Crystal	System	expt.	Method	Calculated band gap [eV]
β-NaFeO2-type lithium indium sulfide	at the r2SCAN geometry	band gap = 3.57 eV (orthorhombic wurtzite-type (beta-NaFeO2 type), single crystal, 300 K, optical absorption edge)	HSE06	3.33